Computed values

| crystal | space group | case | method | result | measured |
|---|---|---|---|---|---|
| β-Sn | I41/amd | +0.5% uniaxial deformation along [001] | HSE06 hybrid DFT | cell volume per atom 27 Å³/atom | unstrained Sn (I41/amd): volume = 27.06 Å³/atom (298 K, diffraction) |
| ZnAl2SnSb4 | I-42m | - | HSE06 hybrid DFT | heat of formation -0.2 eV atom⁻¹ | - |